How well do first-principles methods describe orthorhombic ZnGeN2?

Highest zone-center phonon (calculated without LO-TO splitting): calculated: DFT-PBEsol 761 cm⁻¹; DFT-PBE 737.2 cm⁻¹; DFT (r2SCAN) 785 cm⁻¹ | measured: 785.9 cm⁻¹ (single crystal, polarized micro-Raman)
Band gap: calculated: AM05 1.94 eV; PBE+D3 1.79 eV; PBE0 3.98 eV; DFT-PBEsol 1.82 eV; hybrid DFT (HSE06) 3.26 eV; DFT (LDA) 2.02 eV; r²SCAN+D3(BJ) 2.30 eV; TM 1.86 eV; PBEsol+D3(BJ) 1.87 eV; HLE17, on the r²SCAN structure 2.46 eV; GW (G₀W₀@r²SCAN) 3.45 eV; DFT (r2SCAN) 2.27 eV; DFT-PBE 1.68 eV; HSEsol 3.38 eV | measured: 3.4 eV (photoluminescence); 3.42 eV (powder)
Volume: calculated: AFQMC on the volume (with the RPA's size correction) 11.46 Å³/atom; revPBE+D3 11.41 Å³/atom; RPBE 12.03 Å³/atom; DFT-PBEsol 11.33 Å³/atom; DFT (r2SCAN) 11.35 Å³/atom; CHGNet 0.3.0 (machine-learned potential) 11.68 Å³/atom; DFT (LDA) 11.01 Å³/atom; hybrid DFT (HSE06) 11.36 Å³/atom; optB86b-vdW 11.52 Å³/atom; revPBE+D3(BJ) 11.54 Å³/atom; SevenNet-0 (machine-learned potential) 11.74 Å³/atom; PBE0 11.36 Å³/atom; MACE-MPA-0 (machine-learned potential) 11.84 Å³/atom; SOGGA11 11.32 Å³/atom | measured: 11.40 Å³/atom (diffraction)